Computed values

At the revPBE level, Ge2 Si2 Ti1 V1 (C2, No. 5) (in the unit cell of TiTaGe2Si2) shows a near-Fermi-level density of states (DOS, window half-width ≈ 0.2 eV) of 0.391 states/eV per atom.
At the PBE+D3(BJ) level, a 2D sheet of S2 Sn1 shows a CBM depth below vacuum of 5.2 eV.
At the PBE+D3(BJ) level, Mo4 S1 Se7 (P3m1, No. 156) shows an effective mass of electrons of 0.60 m0.
At the PBE level, Ge1 N8 Pb1 Si4 (I-4, No. 82) shows a density of 5.309 g/cm3, an average nearest-neighbour interatomic distance of 1.784 Å, a cell parameter a of 6.750 Å, a unit-cell edge length c of 6.923 Å and a mean distance between the lead site and the 4 closest atoms of 2.088 Å.
According to LDA, Bi1 Te4 V1 (Pmn2_1, No. 31) has a magnetic moment per atom of 0.2 μB per atom.
According to LDA, MnS (P63/mmc) (at 6 GPa) (remark: doubtful) has a mean Fermi velocity ⟨vF⟩ of 2.292 10⁵ m/s.
At the revPBE level, N4 Nb3 Ta1 (Pm-3m, No. 221) (remark: doubtful: it includes the strain energy of another functional's geometry) shows a heat of formation of -0.8 eV atom⁻¹.
At the PBEsol level, Ge2 Ni1 Pt1 (Pmn2_1, No. 31) (uniaxial [010] strain of -1%) shows an atomic volume of 15 A^3/atom.
At the LDA level, C1 N1 Ti4 (I-4m2, No. 119) (uniaxial [100] strain of +2%) shows an atomic volume of 13 A^3/atom.
According to LDA, Co4 Ge1 Si3 (R3, No. 146) (pressurized to 16 GPa) has a volume strain εV of -5.630 %.
In experiments on YCo5 (P6/mmm), the ordered moment is 1.77 μB (for Co, the larger of two sites' moments, by polarised neutron diffraction). At the PBE level, CaCu5-type YCo5 shows a near-Fermi-level density of states (DOS, window half-width ≈ 0.2 eV) of 1.502 states/eV per atom, a spin polarisation near the Fermi level of -77.27 % and a maximum local spin moment of 1.462 Bohr magnetons.
According to LDA, S7 Se1 Ta1 W3 (P3m1, No. 156) has a near-Fermi-level density of states (DOS, window half-width ≈ 0.4 eV) of 0.196 states/eV per atom.